BaSiO3 [P212121] / rigid-ion Morse (force field) / volume 16.5 Å³/atom
Ge$_3$Si$_3$C$_2$ [No. 25] / LDA / formation energy 0.41 eV/atom
Y$_3$Ag$_2$AuCu$_3$In$_3$ [No. 44] / PBEsol / volume 19.0 Å³/atom
Na$_2$MgZnSTe$_2$ [No. 8] / r2SCAN / lowest optical phonon at the zone centre (negative if imaginary) 48.54 cm⁻¹ / mean electronic relative permittivity 5.023 / long-wavelength refractive index (mean over directions) 2.241
CsCaCl$_3$ (cesium calcium chloride) [No. 127] / evGW0@r²SCAN / calculated band gap 8.45 eV
Fr$_2$K$_2$OCl$_2$ [No. 139] / PBEsol / mean electron effective mass 0.34 m_e
akimotoite (magnesium metasilicate) / r²SCAN+D3(BJ) / formation energy -3.07 eV/atom; vs experiment: formation enthalpy = -1486.6 kJ/mol (ilmenite, 298.15 K)
infinite-layer SrCuO$_2$, +1.6% biaxial strain in the (001) plane, other dimensions held / LAK / density of states within about 0.2 eV of the Fermi level 0.182 states/eV per atom / mean Fermi velocity 6.684 10⁵ m/s
InAlBSb3 [Cm] / r2SCAN / bulk modulus 60 GPa
Ba$_2$SrSO$_6$ [No. 225], at 4.5 GPa / PBEsol / static dielectric constant 14.9
LaLu$_3$S$_4$F$_4$ [No. 44] / SevenNet-0 (machine-learned potential) / volume 16.9 Å³/atom
Ti$_6$WO$_{12}$ [No. 148] / r2SCAN / formation energy -2.99 eV/atom
ScNb$_2$Mg [No. 123] / LAK (remark: doubtful: the average over energy may be far from the value at the Fermi level itself, and can even change the other way) / density of states within about 0.2 eV of the Fermi level 0.982 states/eV per atom
Zr$_3$AlC$_2$ [No. 194], on the lattice of Ti3AlC2 / LDA / density of states within about 0.4 eV of the Fermi level 0.461 states/eV per atom
Nb2PtPd [P4/mmm] / PET-OMat-S (machine-learned potential) / formation energy -0.48 eV/atom
YZrGe [P4/nmm] / PBEsol / density of states within about 0.2 eV of the Fermi level 0.899 states/eV per atom / shear modulus (Hill average) 45.88 GPa / Young's modulus (Hill average) 117.4 GPa / elastic constant C11 131.2 GPa / elastic constant C12 77.28 GPa / elastic constant C13 49.28 GPa
SiSe2 [I-42d], +1.2% biaxial strain in the (001) plane / WC / volume 25.6 Å³/atom; vs experiment: unstrained SiSe2 (Ibam): volume = 28.25 Å³/atom (diffraction)
Mg$_3$Y$_2$Mn [No. 123] / PBEsol+DMFT / largest lasting moment of a d shell in the paramagnet 3.574 μB / largest instantaneous moment of a d shell 3.670 μB
Cs3Ga3Sb2AsH3 [R3] / PBEsol / bulk modulus 29 GPa
SrZn$_2$O$_3$ [No. 71], -4.5% biaxial strain in the (001) plane / PBEsol / energy relative to the unstrained cell 33.63 meV/atom / mean in-plane stress, positive in tension -9.657 GPa
SnCl$_3$Br [No. 31], at 3 GPa / r²SCAN+D3(BJ) / volume 26.7 Å³/atom
Cd$_2$Cu$_2$SiGe [No. 187] / r2SCAN (remark: doubtful: it relaxed to a cell whose proportions differ from the given one's by over 8%; without LO-TO splitting) / highest zone-center phonon frequency 302 cm-1
Nb2Mn3Sn [R-3m], on the lattice of Nb2Mn3Ge / HSE06 / net magnetic moment 1.98 μB/atom
Rb$_2$SiH$_6$ [No. 225] / LDA / formation energy -0.33 eV/atom
NaGeP [P63mc] / LDA (VWN) / calculated band gap 0.40 eV
Na$_2$ZnSnSe$_3$S [No. 8] / r2SCAN (remark: doubtful) / static dielectric constant 7.6
Cs$_3$K$_2$AuSb$_2$ [No. 166], +2.4% biaxial strain in the (0001) plane, other dimensions held / HSE06 / calculated smallest direct gap 1.793 eV
BiCuSeO [No. 129], +0.75% biaxial strain in the (001) plane / HSE06 / calculated smallest direct gap 1.310 eV
Mg$_4$CdTe$_5$ [No. 119] / r2SCAN / elastic Debye temperature 188.8 K
β-Ga2O3 [C2/m], +1% uniaxial strain along [010] / PBE0 / calculated band gap 4.86 eV; vs experiment: unstrained Ga2O3 (C2/m): band gap = 4.8 eV
AgAu [No. 51] / optB88-vdW / volume 17.8 Å³/atom
BaY4Ca [P4/mmm] / SCAN+rVV10 / formation energy 0.15 eV/atom